| crystal | space group | case | experiment | functional | remark | highest Γ-point phonon frequency [cm^-1] |
|---|---|---|---|---|---|---|
| Al₂TaW | P4/mmm | fixed TiTaAl₂ cell | - | r²SCAN | without LO-TO splitting | 325 |
| Nowotny–Juza ZnLiP | - | - | highest zone-centre phonon 363 cm⁻¹ (Raman scattering) | PET-OMAD-S (machine-learned potential) | without LO-TO splitting | 375 |
| hcp Re | P63/mmc | +2.4% biaxial strain in the (0001) plane, other dimensions held | - | r²SCAN | without LO-TO splitting | 100 |
| wurtzite BP | P6₃mc | (0001)-plane biaxial strain: +1% | unstrained BP (zinc blende, F-43m): highest zone-centre phonon 794 cm⁻¹ (300 K, Raman scattering) | GFN1-xTB (tight binding) | without LO-TO splitting | 777 |
| ceria (CeO2) | Fm-3m | +2% biaxial strain in the (001) plane, other dimensions held | unstrained CeO2 (cubic fluorite, Fm-3m): highest zone-centre phonon 464 cm⁻¹ (ceramic, 300 K, Raman scattering) | SevenNet-0 (machine-learned potential) | without LO-TO splitting | 403 |
| NaCl-type CaSe | - | - | highest zone-centre phonon 168 cm⁻¹ (single crystal, infrared reflection) | GGA-PBE | without LO-TO splitting | 170 |
| AgCuIrRu | P4mm | - | - | GGA-PBEsol | without LO-TO splitting | 253 |
| LaP | P63/mmc | - | - | GGA-PBEsol | without LO-TO splitting | 275 |
| Zn₅La | P6/mmm | - | - | PET-OMAD-S (machine-learned potential) | without LO-TO splitting | 221 |
| NaCl-type CaTe | - | P = 2 GPa | - | GGA-PBEsol | without LO-TO splitting | 178 |
| cubic BaCl2 | Fm-3m | - | - | PET-OMAD-S (machine-learned potential) | without LO-TO splitting | 158 |
| Na₂O | Fm-3m | uniaxially strained by -2% along [001] | - | GGA-PBEsol | without LO-TO splitting | 291 |
| halite (NaCl) | - | P = 2 GPa | NaCl (Fm-3m): highest zone-centre phonon 164 cm⁻¹ (film, far-infrared transmission) | GGA-PBEsol | without LO-TO splitting | 199 |
| TaHfC₂ | P4/nmm | - | - | PET-OMAD-S (machine-learned potential) | without LO-TO splitting | 656 |
| KLaS2 | R-3m | +1.5% biaxial strain in the (0001) plane | - | LDA | without LO-TO splitting | 240 |
| rock-salt KF | - | - | highest zone-centre phonon 185.8 cm⁻¹ | PET-OMAD-S (machine-learned potential) | without LO-TO splitting | 175 |
| zinc-blende SnGe | - | - | - | GFN1-xTB (tight binding) | without LO-TO splitting | 229 |
| zinc-blende CdTe | F-43m | (001)-plane biaxial strain: +1% | unstrained CdTe (F-43m): highest zone-centre phonon 141 cm⁻¹ (Raman scattering) | GGA-PBEsol | without LO-TO splitting | 141 |
| Ga₂PN | P-4m2 | - | - | GGA-PBEsol | without LO-TO splitting | 493 |
| LaKTe₂ | R-3m | - | - | GGA-PBEsol | without LO-TO splitting | 146 |
| KSnAs | P63mc | - | - | GGA-PBEsol | without LO-TO splitting | 216 |
| MoTaN | P4/nmm | - | - | PET-OMAD-S (machine-learned potential) | without LO-TO splitting | 616 |
| TiHf₂C₃ | P-3m1 | - | - | GGA-PBEsol | without LO-TO splitting | 686 |
| YP | Fm-3m | - | - | r²SCAN | without LO-TO splitting | 237 |